At the r2SCAN+rVV10 level, As3Cd2PSn2 (C2, monoclinic) shows a mean atomic volume of 27 Å3/atom.

At the r2SCAN+rVV10 level, a randomly substituted solid solution of CdxMn1−xSe (x = 0.5) (F-43m, cubic) shows a mean atomic volume of 26 Å3/atom.

According to r2SCAN meta-GGA, a randomly substituted solid solution of VxTi1−xN (x = 0.75) (Fm-3m, cubic) has a mean atomic volume of 9 Å3/atom.

At the r2SCAN+rVV10 level, a randomly substituted solid solution of MgxZn1−xTe (x = 0.111) (F-43m, cubic) shows a mean atomic volume of 29 Å3/atom.

According to r2SCAN meta-GGA, a random alloy of MgGe0.375Si0.625As2 (I-42d) has a mean atomic volume of 24 Å3/atom.

At the r2SCAN meta-GGA level, a random alloy of Mn3Ag0.5Cu0.5N (Pm-3m) shows a mean atomic volume of 13 Å3/atom.

According to r2SCAN+U, a randomly substituted solid solution of NixGe1−xO (x = 0.75) (Fm-3m, cubic) (remark: The cell didn't keep the structure that is given, since its atoms moved up to 1.4 Å from their sites and it was strained by 12%, so its values are those of a distorted form) has a mean atomic volume of 11 Å3/atom.

At the r2SCAN+U level, a randomly substituted solid solution of Mg(VxAl1−x)2O4 (x = 0.25) (I41/amd, tetragonal) shows a mean atomic volume of 10 Å3/atom.

At the r2SCAN meta-GGA level, a randomly substituted solid solution of MnxCo1−xSn2 (x = 0.25) (I4/mcm, tetragonal) shows a mean atomic volume of 19 Å3/atom.

According to r2SCAN meta-GGA, Ag2GaInS4 (I-4, tetragonal) has a mean atomic volume of 23 Å3/atom.

At the r2SCAN+rVV10 level, Br6Mg2Sn (P-31m, trigonal) shows a mean atomic volume of 29 Å3/atom.

According to r2SCAN meta-GGA, UAsTe (I4/mmm) has a mean atomic volume of 26 Å3/atom. Measurements on it find a volume of 24.74 Å³/atom (diffraction).

According to r2SCAN+rVV10, a randomly substituted solid solution of CdSe1−xTex (x = 0.375) (P63mc, hexagonal) has a mean atomic volume of 31 Å3/atom.

According to r2SCAN meta-GGA, a random alloy of Ga1.5Co0.5O3 (C2/m) has a mean atomic volume of 10 Å3/atom.

According to r2SCAN+U, VO2 (Pca21) has a mean atomic volume of 10 Å3/atom. As measured, VO2 (P21/c) has a volume of 9.79 Å³/atom (diffraction).

At the r2SCAN meta-GGA level, a randomly substituted solid solution of ZnxNi1−xO (x = 0.875) (P63mc, hexagonal) shows a mean atomic volume of 12 Å3/atom.

At the r2SCAN meta-GGA level, Al4BaS7 (Pmn21, orthorhombic) shows a mean atomic volume of 23 Å3/atom. When Al4BaS7 (Pmn21) is measured, the volume is 22.61 Å³/atom (293 K, diffraction).

According to r2SCAN meta-GGA, CuGe2La (Cmcm, orthorhombic) has a mean atomic volume of 20 Å3/atom.

At the r2SCAN meta-GGA level, CoAsS (cobalt arsenide sulfide) (Pmn21, orthorhombic) shows a mean atomic volume of 15 Å3/atom. In experiments on CoAsS (Pca21), the volume is 14.51 Å³/atom (diffraction).

At the r2SCAN meta-GGA level, a random alloy of Lu0.75Tb0.25VO4 (I41/amd) shows a mean atomic volume of 13 Å3/atom.

At the r2SCAN meta-GGA level, cubic zirconium(IV) carbide shows a mean atomic volume of 13 Å3/atom. In the lab, it shows a volume of 12.98 Å³/atom (298 K, diffraction).

At the r2SCAN meta-GGA level, CuP2O6 (cupric metaphosphate) (C2/c, monoclinic) shows a mean atomic volume of 12 Å3/atom. Measurements on it find a volume of 11.86 Å³/atom (diffraction).

According to r2SCAN meta-GGA, CaP2Zn2 (P-3m1, trigonal) has a mean atomic volume of 19 Å3/atom. In the lab, CaP2Zn2 (P-3m1) shows a volume of 19.31 Å³/atom (diffraction).

According to r2SCAN+rVV10, Sr6PtN (C2/m) has a mean atomic volume of 38 Å3/atom.

At the r2SCAN+rVV10 level, a randomly substituted solid solution of GexZn1−xSe (x = 0.875) (Pnma, orthorhombic) shows a mean atomic volume of 24 Å3/atom.

At the r2SCAN meta-GGA level, Li2NbO6Ta (P4mm, tetragonal) shows a mean atomic volume of 12 Å3/atom.

According to r2SCAN+rVV10, Br8HgNp2 (C2/m, monoclinic) has a mean atomic volume of 34 Å3/atom.

At the r2SCAN meta-GGA level, a randomly substituted solid solution of MnxPd1−xNiAs (x = 0.5) (P-62m, hexagonal) shows a mean atomic volume of 14 Å3/atom.

According to r2SCAN+U, a randomly substituted solid solution of LaVxCo1−xO3 (x = 0.75) (P21/c, monoclinic) has a mean atomic volume of 12 Å3/atom.

According to r2SCAN+rVV10, I6NpRb2 (R-3, rhombohedral) has a mean atomic volume of 44 Å3/atom.

At the r2SCAN meta-GGA level, a randomly substituted solid solution of (LaxBi1−x)2Sn2O7 (x = 0.65) (Fd-3m, cubic) (remark: The cell didn't keep the structure that is given, since the atoms of one kind of site moved 0.21 Å together, so its values are those of a distorted form) shows a mean atomic volume of 14 Å3/atom.

At the r2SCAN meta-GGA level, a randomly substituted solid solution of SrxLa1−xAl4 (x = 0.25) (I4/mmm, tetragonal) shows a mean atomic volume of 21 Å3/atom.